Calculated properties

Within PET-MAD-S 1.6 (machine-learned potential), cubic Zr-Ti-Mo-Cu compound ZrTiMoCu (F4̄3m) is found to have a volume of 16.3 Å³ per atom.
cubic lanthanum lutetium scandium oxide (La₆LuScO₂) (Fm3̄m) was studied in r2SCAN (remark: without LO-TO splitting), where its highest zone-center phonon equals 307 cm⁻¹.
Within rev-vdW-DF2, tetragonal titanium vanadium germanide (TiVGe) (I4/mmm) is found to have a volume of 15.1 Å³ per atom.
Ca4SSe2Te (P-4m2) was studied in PET-OMAD-S (machine-learned potential), where its lowest optical phonon at the zone centre (negative if imaginary) equals 39.30 cm⁻¹.
ReMo3S4Se2Te2 (P3m1) was studied in rVV10, where its lowest optical phonon at the zone centre (negative if imaginary) equals 15.88 cm⁻¹.
orthorhombic Ba3 Br5 Cl1 (Amm2) was studied in HSE06, where its computed band gap equals 4.91 eV.
tetragonal Al2 Bi1 P1 (I4̄2d) (+1.5% strain applied along the [001] axis) was studied in DSH, where its computed smallest direct gap equals 1.562 eV.
Within HSE06, trigonal H2 Lu2 S1 Se1 (P3̄m1) is found to have a computed band gap of 2.81 eV.
Within mBEEF, trigonal tin sulfide (SnS) (P3m1) (-0.75% (0001) biaxial strain) is found to have a computed band gap of 0.52 eV. Experimentally, unstrained SnS (Pnma) has a band gap of 1.01 eV (powder, diffuse reflectance spectroscopy).
Within r2SCAN, antifluorite Mg₂Ge is found to have a bulk modulus of 57 GPa. Experimentally, Mg2Ge (Fm-3m) has a bulk modulus of 54.6 GPa (single crystal, from measured single-crystal elastic constants).
Within PET-OMAD-S (machine-learned potential), LiScS2 (P-3m1) is found to have a formation energy of -1.82 eV per atom.
Within PET-OMAD-S (machine-learned potential), AlB2-type NbB₂ (P6/mmm) is found to have a formation energy of -0.78 eV per atom. In experiments on NbB2 (P6/mmm), the formation enthalpy is -0.8841 eV/atom (298 K, fluorine bomb calorimetry).
orthorhombic S1 Se1 Si1 (Cmmm) (at p = 8 GPa) was studied in r²SCAN+D3(BJ) (remark: without LO-TO splitting), where its highest zone-center phonon equals 622 cm⁻¹.
Within SevenNet-0+D3(BJ) (machine-learned potential), monoclinic bismuth gallium oxide (BiGaO₃) (Cm) (at p = 6 GPa) is found to have a volume of 12.3 Å³ per atom.
trigonal iron silicide (Fe₂Si) (P3̄m1) was studied in HSE06 (remark: doubtful), where its volume equals 11.8 Å³ per atom.
Cs2SrF4 (I4/mmm) was studied in PET-OMAD-S+D3(BJ) (machine-learned potential) (remark: without LO-TO splitting), where its highest zone-center phonon equals 388 cm⁻¹.